Simulation summary

Co3 Ge2 (P-6m2) was studied in DFT (PBEsol), where its density of states within about 0.4 eV of the Fermi level equals 1.063 states/eV per atom, its spin polarisation near the Fermi level equals -38.82 % and its largest spin moment on one atom equals 0.780 μB.
Within PBE+D3(BJ), Re4 S2 Se5 Te1 (P3m1) is found to have a density of states within about 0.4 eV of the Fermi level of 0.697 states/eV per atom.
Within vdW-DF-cx, C1 Hf2 N3 Zr2 (C2/m) (2/2 superlattice) is found to have a density of states within about 0.4 eV of the Fermi level of 0.275 states/eV per atom.
Within SCAN, NbSSe (P-6m2) (remark: doubtful) is found to have a density of states within about 0.4 eV of the Fermi level of 0.669 states/eV per atom.
AuBiPCl (R3m) was studied in rSCAN, where its density of states within about 0.4 eV of the Fermi level equals 0.478 states/eV per atom.
Ni1 Pd1 (P4/nmm) (2/2 superlattice) was studied in revPBE, where its density of states within about 0.4 eV of the Fermi level equals 1.365 states/eV per atom, its spin polarisation near the Fermi level equals -56.31 % and its largest spin moment on one atom equals 0.768 μB.
Within DFT (PBEsol), C1 F1 La2 (R-3m) is found to have a density of states within about 0.4 eV of the Fermi level of 0.344 states/eV per atom.
Co1 Pd1 (P-3m1) (2/2 superlattice) was studied in DFT (PBEsol), where its density of states within about 0.4 eV of the Fermi level equals 0.938 states/eV per atom, its spin polarisation near the Fermi level equals -52.97 %, its largest spin moment on one atom equals 1.821 μB, its Drude plasma energy (mean over directions) equals 6.166 eV, its Drude plasma energy (in the basal plane) equals 6.645 eV and its Drude plasma energy (along c) equals 5.074 eV. When Co1 Pd1 (alloy, Fm-3m) is measured, the ordered moment is 2 μB (for Co, neutron diffuse scattering).
Nb4CNO2 (R-3m) (2 + 2 superlattice) was studied in DFT (PBEsol), where its density of states within about 0.4 eV of the Fermi level equals 0.437 states/eV per atom.
C1 Gd1 (Fm-3m) was studied in DFT (PBEsol) (remark: doubtful), where its density of states within about 0.4 eV of the Fermi level equals 1.045 states/eV per atom and its spin polarisation near the Fermi level equals -19.48 %.
Within revPBE, Mo1 Ta1 W6 (R-3m) (2/2 superlattice) is found to have a density of states within about 0.4 eV of the Fermi level of 0.429 states/eV per atom.
Al5 Nb1 (P6322) was studied in WC (remark: doubtful), where its density of states within about 0.4 eV of the Fermi level equals 0.497 states/eV per atom.
Hf2CN (P4/mmm) (3 + 3 superlattice) was studied in DFT (PBE), where its density of states within about 0.4 eV of the Fermi level equals 0.231 states/eV per atom.
Within DFT (PBE), Au3CuSn4 (P2/m) is found to have a density of states within about 0.4 eV of the Fermi level of 0.368 states/eV per atom.
Within r2SCAN meta-GGA, Ni2GeAl (P4/mmm) is found to have a density of states within about 0.4 eV of the Fermi level of 0.339 states/eV per atom.
Within DFT (PBEsol), Co1 Fe3 Mn1 Ni3 (Amm2) (1/1 superlattice) is found to have a density of states within about 0.4 eV of the Fermi level of 1.178 states/eV per atom, a spin polarisation near the Fermi level of -60.80 % and a largest spin moment on one atom of 3.052 μB.
TaWSiGe (Pmm2) (1 + 1 superlattice) was studied in DFT (PBE), where its density of states within about 0.4 eV of the Fermi level equals 0.489 states/eV per atom.
Au2 Ge1 In1 Ni2 Pd2 (P3m1) (2/2 superlattice) was studied in DFT (PBEsol) (remark: doubtful), where its density of states within about 0.4 eV of the Fermi level equals 0.773 states/eV per atom.
Within DFT (PBEsol), RuCoNi (P3m1) is found to have a density of states within about 0.4 eV of the Fermi level of 1.479 states/eV per atom, a spin polarisation near the Fermi level of -19.83 % and a largest spin moment on one atom of 1.540 μB.
Within DFT (PBE), Al2 Bi1 In2 P2 Sb1 (Pm) (1/1 superlattice) is found to have a density of states within about 0.4 eV of the Fermi level of 0.187 states/eV per atom.
MoWRu4Co2 (P-6m2) (1 + 1 superlattice) was studied in DFT-LDA, where its density of states within about 0.4 eV of the Fermi level equals 1.183 states/eV per atom, its spin polarisation near the Fermi level equals 0.06 % and its largest spin moment on one atom equals 0.869 μB.
HfZrC2 (C2/m) was studied in PBEsol+SOC, where its density of states within about 0.4 eV of the Fermi level equals 0.152 states/eV per atom.
La3 Lu1 (Imm2) was studied in DFT (PBEsol), where its density of states within about 0.4 eV of the Fermi level equals 1.587 states/eV per atom.
Within DFT (PBE), C1 Cr1 Fe1 N1 (P3m1) (2/2 superlattice) is found to have a density of states within about 0.4 eV of the Fermi level of 0.752 states/eV per atom and a spin polarisation near the Fermi level of -1.37 %.
Within AM05, Bi1 Cu1 Pd1 Sn1 (P3m1) is found to have a density of states within about 0.4 eV of the Fermi level of 0.405 states/eV per atom.
TaC (P-62m) was studied in DFT (PBEsol), where its density of states within about 0.4 eV of the Fermi level equals 0.567 states/eV per atom.
C1 Mo2 N1 Ru1 Ti1 (Pmm2) (2/2 superlattice) was studied in r2SCAN meta-GGA, where its density of states within about 0.4 eV of the Fermi level equals 0.526 states/eV per atom.
Co1 Ni2 Pd1 (P2/m) was studied in DFT (PBE), where its density of states within about 0.4 eV of the Fermi level equals 1.302 states/eV per atom, its spin polarisation near the Fermi level equals -72.39 % and its largest spin moment on one atom equals 1.873 μB.
Bi1 Hf1 Zn1 (P4/mmm) (1/1 superlattice) was studied in DFT-LDA, where its density of states within about 0.4 eV of the Fermi level equals 0.628 states/eV per atom.
Ge1 Mo6 Si1 (Pm-3) (1/1 superlattice) was studied in DFT-LDA, where its density of states within about 0.4 eV of the Fermi level equals 0.452 states/eV per atom.
Within r2SCAN+D3(BJ)-ATM, NbW (Pm-3m) (1 + 1 superlattice) is found to have a density of states within about 0.4 eV of the Fermi level of 0.630 states/eV per atom.
Within DFT (PBE), Ir2Cu3Ni3 (P2/m) (3 + 3 superlattice) is found to have a density of states within about 0.4 eV of the Fermi level of 1.150 states/eV per atom, a spin polarisation near the Fermi level of -26.28 % and a largest spin moment on one atom of 0.653 μB.